Computed values

TiNbAu (P4/nmm); DFT-PBEsol; mean density of states in a window of roughly ±0.2 eV centred on EF: 0.909 states/eV per atom; shear modulus (VRH average): 56.63 GPa; E_VRH: 152.7 GPa; stiffness matrix element C11: 225.0 GPa; stiffness matrix element C12: 127.6 GPa; stiffness matrix element C13: 139.1 GPa
LaCuAs (P-6m2, No. 187); DFT (r2SCAN); phonon contribution to the basal-plane electrical resistivity at 300 K: 80.72 uOhm cm; 300 K lattice-scattering resistivity along c: 138.7 uOhm cm; total EPC strength λ: 0.845; conduction-electron mean free path at 300 K: 2.224 nm
Sn2Ge2SeS2Te (Pm, No. 6); rVV10; harmonic mean of the directional hole effective masses: 0.634 mₑ; shear modulus (VRH average): 15.40 GPa; E_VRH: 38.96 GPa; Γ-point frequency of the computational cell's topmost phonon branch: 268.3 1/cm; mixing enthalpy with respect to Pm Sn2Ge2Se3Te and Pm Sn2Ge2S3Te: 1.537 meV per atom; Poisson's ratio (Voigt–Reuss–Hill average): 0.265
KVBrCl5 (Imm2, No. 44); DFT (LDA) (remark: doubtful: the cell and its end members may not have kept one structure); mixing enthalpy with respect to F-43m KVCl6 and F-43m KVBr6: -7.128 meV per atom
chalcopyrite GaAlAs2; vdW-DF3-opt1; cell volume per atom: 23.0 Å³/atom
B1 magnesium selenide, pressure: 6 GPa; DFT (r2SCAN) (remark: without LO-TO splitting); highest-frequency Γ mode without LO–TO splitting: 229 1/cm
Zr3SeS (Cmcm, No. 63); PET-OMat-S (machine-learned potential) (remark: without LO-TO splitting); highest-frequency Γ mode without LO–TO splitting: 273 1/cm
MgCd3Te4 (Pmm2, No. 25), applied [001]–[010] shear of +3.6%; HISS; softest optical mode frequency at q = 0 (negative if unstable): 36.68 1/cm
wurtzite BeO (P63mc), +3.6% shear strain between [11-20] and [0001]; DFT (r2SCAN); theoretical minimum direct band gap: 8.425 eV; vs experimental value: unstrained BeO (P63mc): band gap = 10.6 eV
Zr2PdCu2 (I4/mmm, No. 139); PBEsol+DMFT; theoretical electronic band gap: 0.00 eV
CsCuC2 (P4/mmm, No. 123); r²SCAN+SOC (remark: doubtful); harmonic mean of the directional hole effective masses: 0.941 mₑ
L10 NiFe (P4/mmm, No. 123), -3% axial strain in the [100] direction; DFT (LDA); magnetic moment: 1.39 Bohr magnetons per atom; vs experimental value: unstrained NiFe (alloy, Fm-3m): saturation moment per atom = 1.64 μB (magnetic induction)